CdCl2-type MnCl2; LDA; E_form -1.02 eV per atom; vs measured: formation enthalpy -482.3 kJ/mol (298 K)
chernovite (YAsO4), r2SCAN-optimized structure; PBE0; computed smallest direct band-gap energy E_g,dir 6.87 eV
CoSb3 (Im-3); vdW-DF-cx (remark: without LO-TO splitting); highest-frequency Γ mode without LO–TO splitting 272 1/cm; vs measured: highest zone-centre phonon 275 cm⁻¹ (infrared reflectivity)
Al2W3O12 (Pbcn); B3LYP; isotropic modulus of rigidity 43.0 GPa; Young's modulus of a randomly oriented polycrystal 108 GPa; isotropic transverse contraction ratio 0.259; C11 107 GPa; C12 34.8 GPa; C13 40.3 GPa
tetragonal Tl4CdI6 (P4/mnc); SCAN; E_form -0.68 eV per atom
layered LiCoO2 (R-3m); MS2, Reuss's bound, as under hydrostatic pressure; K_0 157 GPa; vs measured: bulk modulus 149 GPa (powder, high-pressure X-ray diffraction)
HfRh (Pm-3m); BEEF-vdW, with its ensemble's spread; E_form -0.84 eV per atom; vs measured: formation enthalpy -192 kJ/mol (give or take 0.023)
spinel CdCr2Se4 (Fd-3m); r²SCAN; Young's modulus of a randomly oriented polycrystal 74.8 GPa; isotropic transverse contraction ratio 0.331; C11 97.9 GPa; C12 61.4 GPa; C13 61.4 GPa; C33 97.9 GPa
pyromorphite (Pb5(PO4)3Cl); HSE06+D3; high-frequency dielectric constant ε_∞ 3.97
monazite NdPO4; rev-vdW-DF2; mean atomic volume 12.3 Å³ per atom; vs measured: volume 12.14 Å³/atom (diffraction)
monoclinic Tl2Te (C2/c); PET-OMATPES (a learned potential that was trained on r²SCAN), at its own relaxed structure and not DFT's; mean atomic volume 34.7 Å³ per atom; vs measured: volume 32.68 Å³/atom (293 K, diffraction)
rhombohedral TlBiS2 (R-3m); r²SCAN+rVV10, corrected for spin-orbit coupling; E_form -0.38 eV per atom
Magnéli phase W10O29; B3LYP; lattice parameter a 12.113 Å; lattice constant b 3.790 Å; cell length c 23.869 Å; unit-cell angle β 94.13 degrees; vs measured: a = 12.08, b = 3.782, c = 23.62 Å (polycrystal, powder X-ray diffraction, on the paper's own axes)
tetragonal NaAlGe (P4/nmm); optB86b-vdW; E_form -0.22 eV per atom
β-brass (CuZn) (Pm-3m); OFR2; C33 148 GPa; C44 96.5 GPa; C66 96.5 GPa; vs measured: C44 82.4 GPa (experiment)
NaInTe2 (I4/mcm), on the r2SCAN+rVV10 structure; r²SCAN0; computed band gap 2.18 eV
skutterudite CeFe4P12; r²SCAN+D3; computed band gap 0.58 eV; vs measured: band gap 0.1 eV (filled skutterudite, NMR)
NaCl-type InTe; revPBE (remark: without LO-TO splitting); highest-frequency Γ mode without LO–TO splitting 71 1/cm
hcp Hf; BLYP; longitudinal sound speed c_l 3.62 km s⁻¹; transverse sound velocity 1.95 km s⁻¹; Debye temperature T_D 228 K; vs measured: longitudinal speed of sound 3671 m/s (hcp, 293 K), transverse speed of sound 2000 m/s (hcp), Debye temperature 253 K
body-centered cubic V; revPBE; C33 257 GPa; C44 25.0 GPa; C66 25.0 GPa; vs measured: C44 43.2 GPa (bcc, 298 K)
D022 VNi3; revPBE; mean atomic volume 11.4 Å³ per atom; vs measured: volume 11.14 Å³/atom (diffraction)
tetragonal BaMn2Sb2 (I4/mmm); BLYP; E_form -0.43 eV per atom
monoclinic CaV2O6 (C2/m); PBE (remark: it relaxed far from the starting structure); E_form -2.63 eV per atom; vs measured: formation enthalpy -2329 kJ/mol (298 K, Kubaschewski's thermochemical tables)
zinc-blende MgS; vdW-DF2; E_form -1.73 eV per atom; vs measured: MgS (Fm-3m): formation enthalpy -346 kJ/mol (298.15 K)